r2SCAN+rVV10 gives rubidium tetrafluoroaurate (I4/mcm) an atomic volume of 18.2 Å3/atom. Measurements on it find a volume of 18.86 Å³/atom (diffraction).
r2SCAN+U+rVV10 predicts that Tl2CuCoCl6 (Cmc21) has an atomic volume of 22.7 Å3/atom.
r²SCAN predicts that Mn$_5$Pt$_2$Ga (I4/mmm) has an atomic volume of 14.5 Å3/atom.
r2SCAN+rVV10 predicts that SrCrF$_4$ (Cmc2$_1$) has an atomic volume of 14.5 Å3/atom. In the lab, SrCrF4 (I4/mcm) shows a volume of 14.64 Å³/atom (diffraction).
r²SCAN gives Gd$_3$Pd$_6$Si$_4$ (Cmmm) an atomic volume of 18.1 Å3/atom.
PBE predicts that Na$_4$WO$_5$ (P$\bar{1}$) has an atomic volume of 12.4 Å3/atom.
HSE06 gives cesium cadmium triiodide (Cmmm) an atomic volume of 53.4 Å3/atom.
HSE06 predicts that BiHC2O6 (C2, monoclinic) has an atomic volume of 12.0 Å3/atom.
r²SCAN predicts that TaOs$_2$Be (Fm$\bar{3}$m) has an atomic volume of 13.9 Å3/atom.
r²SCAN gives Fe3Ir3Ga2 (I-42d) an atomic volume of 13.2 Å3/atom.
r²SCAN gives ScNi$_2$Si$_3$ (I4/mmm) an atomic volume of 14.0 Å3/atom.
r²SCAN gives YbOsIrB$_2$ (Fdd2) (spin-restricted) an atomic volume of 14.5 Å3/atom.
r²SCAN predicts that Fe2MnSi (P4/mmm) has an atomic volume of 11.6 Å3/atom. Measurements on Fe2MnSi (Fm-3m) find a volume of 10.92 Å³/atom (diffraction).
r2SCAN+rVV10 predicts that Na$_2$TiTeO$_6$ (R3) has an atomic volume of 12.2 Å3/atom.
HSEsol predicts that tin selenide (Cmcm) has an atomic volume of 25.6 Å3/atom. Experiment gives SnSe (Fm-3m) a volume of 27.27 Å³/atom (diffraction).
r2SCAN+rVV10 gives CsGeBi (P6$_3$mc) an atomic volume of 37.8 Å3/atom.